Calculated properties

crystal, symmetry, case, functional, remark, calculated lowest direct band-gap energy E_dir [eV], measured
AgBiCr2O8, "I-4, tetragonal", shear strain of +5.4% between the [100] and [001] directions, HSE, -, 2.360, -
cubic WO3, -, -, PBE0@PBE, -, 3.790, "WO3 (P21/c): smallest direct gap = 3.5 eV (direct optical gap, photoelectrochemical)"
HfSn2SiO8, "Cmmm, orthorhombic", "+3% equibiaxial strain in (001), other strain components zero", HSE06@PBE, -, 3.513, -
zinc-blende GaAs, F-43m, -, B3LYP, -, 1.591, "band gap = 1.4 eV (cubic, 298 K)"
InAlO3, "P6_3/mmc, hexagonal", uniaxial strain ε = +1% along [0001], GW (G0W0@PBEsol), -, 4.414, -
LiCl, "Fm-3m, cubic", lattice fixed to that of LiBr, r²SCAN+SOC, -, 6.127, unstrained LiCl (Fm-3m): band gap = 9.4 eV
Hf2ZrTiO8, "C222, orthorhombic", (001)-plane biaxial strain: +1%, HSE, -, 4.659, -
spinel CdY2Se4, "Fd-3m, cubic", shear strain of +0.75% between the [110] and [001] directions, HSE06@PBE, -, 1.476, -
CdSc2PbO6, "P-6m2, hexagonal", lattice fixed to that of ZnSc2PbO6, HSEsol, -, 0.700, -
ordered AlP0.25As0.75, "R3m, rhombohedral", -, GGA-PBEsol, -, 1.997, -
Ag6SiMoO8, R3, -, PBEsol+U, doubtful: it relaxed to a cell whose proportions differ from the given one's by over 8%, 0.752, -
ordered Sn0.5Si0.5O2, "C222_1, orthorhombic", "+2% equibiaxial strain in (001), other strain components zero", B3LYP, -, 5.082, -
wolframite-type ScTaO4, P2/c, -0.5% uniaxial strain along [100], rev-vdW-DF2, -, 4.018, -
ZnCd3Te4, P-43m, -, HSE, -, 1.524, -
CdPbSSe, R3m, +1.5% biaxial strain in the (11-20) plane, GGA-PBEsol, -, 0.874, -
ordered Sn0.25Si0.25Ge0.5, "I-42d, tetragonal", "+2% uniaxial deformation along [001], cell otherwise fixed", B3PW91, -, 0.888, -
Sc2GaN3, "I4/mmm, tetragonal", lattice fixed to that of Sc2AlN3, WC, -, 0.336, -
InGa3Se2S2, "P3m1, trigonal", (0001)-plane biaxial strain: +1%, PBE+D3(BJ), -, 0.731, -
TiO2 (anatase), -, uniaxial strain ε = -2.25% along [001], GW (G0W0@PBEsol), -, 3.928, "unstrained TiO2 (anatase, I41/amd): smallest direct gap = 3.98 eV (experiment quoted from earlier work)"
GaAlO3, "Cm, monoclinic", (100)-plane biaxial strain: -2.25%, GGA-PBEsol, -, 3.333, "GaAlO3 (alloy, R-3c): band gap = 6.45 eV (film, XPS energy-loss onset)"
Na2WO4, "Fd-3m, cubic", uniaxial strain ε = -3% along [111], r²SCAN, -, 5.727, -
PbMg2SeTe2, "Cm, monoclinic", -, HSE06@PBE, -, 2.061, -
AgCu2Br3, "Cmcm, orthorhombic", -, GGA-PBE, -, 0.843, -
rhombohedral K2Sn2O3, -, -, GGA-PBEsol, -, 1.173, -